DFT results

compound	symmetry	system	theory	remark	result	experiment
niobium vanadium oxide NbVO₅	Pmn2₁	-	OFR2	doubtful: it includes the strain energy of another functional's geometry	ΔH_mix relative to V₂O₅ (Pmmn) and Nb₂O₅ (Pmmn) 18.65 meV atom⁻¹	-
scandium zirconium phosphide ScZrP₂	C2/m	-	r2SCAN meta-GGA	-	mean atomic volume 18.6 Å³ per atom	-
SrYAu2Ga2	P-3m1	-	DFT (PBEsol)	-	compression modulus 68 GPa	-
Cs4KClI4	Immm	-	DFT (PBEsol)	-	mean atomic volume 50.7 Å³ per atom	-
cadmium zinc selenide CdZn₆Se₇	R3m	-	HSE06 hybrid DFT	-	calculated min. direct gap 1.954 eV	-
Hg₂SiTe₄	I-42m	-	DFT (PBEsol)	-	CBM effective mass 0.08 m_e	-
calcium iron nitride Ca₂FeN₂	C2/m	-	DFT (PBEsol)	not the ground state	density of states within about 0.4 eV of the Fermi energy 0.373 states/eV per atom; spin polarization near EF -1.18 %; max. atomic spin moment ms 1.448 Bohr magnetons	-
Nb2C	P-3m1	-	r2SCAN meta-GGA	without LO-TO splitting	highest optical phonon frequency at Γ 614 cm^-1	-
Ag₂CdSiSe₂S₂	Pc	-	DFT (PBEsol)	-	isotropic shear modulus μ (Hill approximation) 16.34 GPa; VRH-averaged elastic modulus E 45.01 GPa; largest normal-mode wavenumber at the simulation cell's Brillouin-zone center 494.0 cm^-1; ΔH_mix relative to Ag₂CdSiS₄ (Pmn21) and Ag₂CdSiSe₄ (Pmn21) 1.038 meV atom⁻¹; Hill-averaged Poisson ratio 0.377; longitudinal acoustic velocity (polycrystalline average) 3.996 km/s	-
calcium indium vanadium fluoride CaInVF₆	P312	under uniaxial strain of -1.5% in the [0001] direction	HSEsol	-	max. atomic spin moment ms 1.645 Bohr magnetons; energy difference ΔE with respect to the unstrained lattice 0.259 meV atom⁻¹; axial stress under uniaxial loading (tensile positive) -0.304 GPa	-
intermetallic Mn₂Co₄In₃Ga₃	I4/mmm	-	HSE06 hybrid DFT	doubtful	formation enthalpy 0.01 eV atom⁻¹	-
Ag2Ni3In	R-3m	on the lattice of Mg2Ni3In	DFT (PBEsol)	-	ρ0λ along c 11.87 10⁻¹⁶ Ω m²	-
potassium thallium indium bromide K₂Tl₃InBr₆	C2	(001) biaxial strain, ε = +1.5%	DFT (PBEsol)	-	energy difference ΔE with respect to the unstrained lattice 0.805 meV atom⁻¹; mean in-plane stress σ∥ (positive = tensile) 0.244 GPa	-
magnesium zinc sulfide MgZn₄S₅	I-4	-	DFT-LDA	-	C13 74.70 GPa; C33 109.6 GPa; C44 41.04 GPa; Hill-averaged Poisson ratio 0.348; longitudinal acoustic velocity (polycrystalline average) 5.705 km/s; transverse acoustic velocity vT in polycrystalline form 2.753 km/s	-
MnFeCoSn	Pmmm	-	r2SCAN meta-GGA	-	magnetization M 1.92 Bohr magnetons per atom	MnFeCoSn (F-43m): saturation moment per atom = 1.025 μB (5 K, SQUID-VSM magnetometry)
h-BN-type MgO	-	at 8 gigapascals	r2SCAN meta-GGA	without LO-TO splitting	highest optical phonon frequency at Γ 600 cm^-1	MgO (rocksalt, Fm-3m) at ambient pressure: highest zone-centre phonon = 396 cm⁻¹ (single crystal, 300 K, infrared spectroscopic ellipsometry)
AgCu₂AsS₄	Pmn2₁	-	HSE06 hybrid DFT	-	formation enthalpy -0.27 eV atom⁻¹	-
titanium gallium carbide Ti₂GaC	R-3m	-	PET-MAD-S 1.6 (machine-learned potential)	-	C44 91.03 GPa; Hill-averaged Poisson ratio 0.212; longitudinal acoustic velocity (polycrystalline average) 7.081 km/s; transverse acoustic velocity vT in polycrystalline form 4.280 km/s; Debye temperature derived from elastic moduli 589.7 K	-
intermetallic Sr₃Bi₂	R-3	-	r2SCAN meta-GGA	-	length of lattice vector a 9.934 Å; c lattice constant 21.31 Å; crystallographic density Dx 5.588 g/cm³; average nearest-neighbor distance 3.360 Å	-
intermetallic AlNb₂W₃	P4/mmm	-	DFT (PBEsol)	-	density of states within about 0.2 eV of the Fermi energy 0.724 states/eV per atom; isotropic shear modulus μ (Hill approximation) 88.44 GPa; VRH-averaged elastic modulus E 235.4 GPa; C11 334.0 GPa; C12 185.0 GPa; C13 159.4 GPa	-
intermetallic IrAl₅	I4/mcm	-	WC	-	density of states within about 0.4 eV of the Fermi energy 0.308 states/eV per atom	-
magnesium scandium sulfide MgScS₂	R-3m	-	r2SCAN meta-GGA	without LO-TO splitting	highest optical phonon frequency at Γ 316 cm^-1	-
Ti6GaO	R-3	-	vdW-DF3-opt1	-	mean atomic volume 14.7 Å³ per atom	-
hcp Hf	-	(10-10) biaxial strain, ε = +0.5%	HSE06 hybrid DFT	-	calculated band gap Eg 0.00 eV	unstrained Hf (P63/mmc): band gap = 0 eV (a metal, no gap)